Compound, Space group, experiment, Method, Result
lithium beryllium phosphate (LiBePO4), "P2_1/c, #14", -, GW (G0W0 from r2SCAN), theoretical band-gap energy 10.1 eV
KCaH3, Pnma, -, r²SCAN, volume 18 Å³ per atom
HgSeS2, "P-42_1m, #113", -, HSE, theoretical direct band gap 1.60 eV
Gd6CoCuIn, "Immm, #71", -, r²SCAN, density ρ 8.08 g/cc; formation energy ΔEcp relative to the most competing phases 11 meV per atom; cohesive energy per atom 4.12 eV atom⁻¹; DOS at the Fermi level 0.66 per eV per atom
Zr4CrSi3, "I4/mcm, #140", -, r²SCAN, volume 18 Å³ per atom
TcIrAl2, "Fm-3m, #225", -, r²SCAN, density ρ 10.51 g/cc; formation energy ΔEcp relative to the most competing phases 81 meV per atom; cohesive energy per atom 5.84 eV atom⁻¹; DOS at the Fermi level 0.80 per eV per atom
Sm2MgSi2, "P4/mbm, #127", -, GGA-PBEsol, PBEsol energy gap between non-f states at the valency found in the Hubbard-I limit 0.0 eV
bismuth zinc titanate (Bi2ZnTiO6), "P4mm, #99", -, HSE, magnetic moment per atom 0.0 Bohr magnetons per atom
CsRu2O5(OH), Cc, -, r²SCAN, volume 14 Å³ per atom
FeAl2CrO6, "R3, #146", -, r2SCAN+U, volume 9 Å³ per atom
hexagonal caesium manganese fluoride, "P6_3/mmc, #194", -, r2SCAN+U, volume 17 Å³ per atom
alpha-copper(I) gallium oxide, -, "band gap 2.55 eV (powder, optical absorption)", GGA-PBE, theoretical band-gap energy 0.8 eV
KCaInSb2, "I-4m2, #119", -, HSEsol, formation energy -0.6 eV atom⁻¹
Li6LaSb3, R-3m, -, r2SCAN+rVV10, density ρ 4.37 g/cc; formation energy ΔEcp relative to the most competing phases 1 meV per atom; cohesive energy per atom 3.14 eV atom⁻¹
Ca2LaH7, Immm, -, r²SCAN, magnetic moment per atom 0.0 Bohr magnetons per atom
RaLu2O4, Fd-3m, -, r2SCAN+rVV10, magnetic moment per atom 0.0 Bohr magnetons per atom